With PET-MAD-S 1.6 (machine-learned potential), we obtain for TiAu4 (space group I4/m, #87) (biaxially strained by -1% in the (001) plane) an atomic volume of 17.0 Å3/atom.
Experimentally, PbTe (Fm-3m) has a volume of 33.73 Å³/atom (diffraction). Calculations on PbTe (space group Pm-3m) with r2SCAN yield an atomic volume of 31.7 Å3/atom.